formula & symmetry & system & theory & remark & result & expt. \\
\hline
In6Te & #166 & - & r²SCAN+rVV10 & doubtful: it includes the strain energy of another functional's geometry & E_form 0.01 eV atom⁻¹ & - \\
WMo2N3 & #36 & - & PET-OMAD-S (machine-learned potential) & - & volume per atom 9.8 Å3/atom & - \\
GaAl5N6 & #157 & ε_biax = -1% in the (11-20) plane & SevenNet-l3i5 (machine-learned potential) & - & E_strained − E_unstrained 2.578 meV atom⁻¹; average in-plane stress (tensile positive) -3.852 GPa & - \\
ordered Hf1.5Zr1.5N2 & #12 & uniaxial strain ∥ [001]: +1.5% & PET-OMAD-S (machine-learned potential) & - & E_strained − E_unstrained 2.763 meV atom⁻¹; σ_uniaxial (tensile > 0) 4.197 GPa & - \\
TaC & #194 & - & r²SCAN & without LO-TO splitting & top zone-centre optical mode 705 cm-1 & - \\
ordered Mo0.5W0.5Se2 & #164 & - & LDA & - & calculated energy band gap 0.71 eV & Mo0.5W0.5Se2 (monolayer, P63/mmc): optical gap = 1.65 eV (monolayer, 12 K, photoluminescence) \\
BN & - & sheet, +0.8% biaxial strain in its plane & PET-OMat-S+D3(BJ) (machine-learned potential) & without LO-TO splitting & top zone-centre optical mode 1305 cm-1 & - \\
NbSiC2 & #156 & - & PET-OMat-S (machine-learned potential) & without LO-TO splitting & top zone-centre optical mode 758 cm-1 & - \\
Tl2CdGeTe4 & #121 & uniaxial strain ∥ [001]: -2% & GGA-PBE & without LO-TO splitting & top zone-centre optical mode 206 cm-1 & - \\
LiNbS2 & #164 & - & GGA-PBE & doubtful: it includes the strain energy of another functional's geometry & E_form -1.12 eV atom⁻¹ & - \\
PdNiSi & #156 & uniaxial strain ∥ [1-100]: +0.5% & LDA (VWN) & - & N(E) within ~0.2 eV of E_F 0.495 states/eV per atom & - \\
ordered Mg0.2Cd0.8Se & #119 & uniaxial strain ∥ [110]: -1% & PET-OMAD-S (machine-learned potential) & - & E_strained − E_unstrained 0.187 meV atom⁻¹; σ_uniaxial (tensile > 0) -0.219 GPa & - \\
CsPbBrCl2 & #123 & ε_biax = -3% in the (100) plane & GLLB-SC & - & calculated energy band gap 2.80 eV & unstrained CsPbBrCl2 (alloy, Pnma): band gap = 2.88 eV \\
ordered CoGe0.125Si0.875 & #6 & - & GGA-PBE & - & E_form -0.48 eV atom⁻¹ & - \\
MgPb3 & #187 & - & PET-OMat-S (machine-learned potential) & - & compression modulus 40 GPa & - \\
Ge4SSe2Te & #6 & - & rev-vdW-DF2 & - & orientationally averaged effective hole mass (harmonic average) 0.323 mₑ & - \\
MgIr2Ge & Fm-3m & - & r²SCAN & - & volume per atom 14.1 Å3/atom & - \\
FeRuVO6 & #102 & - & r²SCAN & - & net magnetic moment μ 0.88 Bohr magnetons per atom & - \\
TiC & #186 & - & GGA-PBE & - & volume per atom 11.9 Å3/atom & TiC (Fm-3m): volume = 10.13 Å³/atom (diffraction) \\
Na2Mn2AsSb & #99 & uniaxial strain ∥ [110]: -2.4% & GGA-PBEsol & - & average strain perpendicular to the loading direction 0.595 % & - \\
MoS2 & - & free-standing 2D crystal, biaxial in-plane strain ε = +3.6% & HSE06@PBE & - & ionization energy 5.88 eV & - \\
Li2AgCd & F-43m & - & PET-OMat-S (machine-learned potential) & - & E_form -0.25 eV atom⁻¹ & - \\
In2NAs & #160 & ε_biax = -3% in the (0001) plane & GGA-PBEsol & - & N(E) within ~0.2 eV of E_F 0.225 states/eV per atom & - \\
WMoP2Cl2 & #187 & - & RPBE & - & N(E) within ~0.2 eV of E_F 0.816 states/eV per atom & - \\
ordered Hf0.5Ti0.5Se2 & #59 & external pressure of 5 GPa & GGA-PBE & - & N(E) within ~0.4 eV of E_F 0.238 states/eV per atom & - \\
ordered HgSe0.5S0.5 & #115 & - & PBEsol+D3(BJ) & - & Hill shear modulus 12.47 GPa; modulus of elasticity (Hill average) 35.02 GPa; C11 84.58 GPa; C12 41.58 GPa; C13 56.17 GPa; C33 69.95 GPa & - \\
RuCoH3 & #63 & - & GGA-PBE & - & net magnetic moment μ 0.44 Bohr magnetons per atom & - \\
Sr2NiMoO6 & #87 & +3% uniaxial deformation along [100], cell otherwise fixed & r²SCAN+rVV10 & - & net magnetic moment μ 0.20 Bohr magnetons per atom & - \\
LuAlO3 & R-3c & - & HSE06@PBE & - & calculated energy band gap 6.86 eV & - \\
HfZrTiN3 & C2/m & +1% biaxial strain in the (001) plane & PET-OMat-S (machine-learned potential) & - & E_strained − E_unstrained 2.828 meV atom⁻¹; average in-plane stress (tensile positive) 4.015 GPa & - \\
orthorhombic perovskite NaTaO3 & #62 & uniaxial strain ∥ [001]: +1% & GGA-PBE & - & a-axis lattice constant 5.566 Å; unit cell dimension b 7.860 Å; c-axis length 5.583 Å; mass density 6.851 g/cm^3; mean nearest-neighbour (NN) spacing 2.092 Å; d_min(Ta–first shell) 1.996 Å & NaTaO3 (perovskite, slightly distorted cubic, Pnma): a = 3.88 Å (298 K, pseudocubic cell, on the paper's own axes); unstrained NaTaO3 (Pnma): density = 7.127 g/cm³ (single crystal) \\
BiFeO3 & #161 & ε_biax = +1.5% in the (0001) plane & LDA+U & not the ground state & calculated energy band gap 0.72 eV & - \\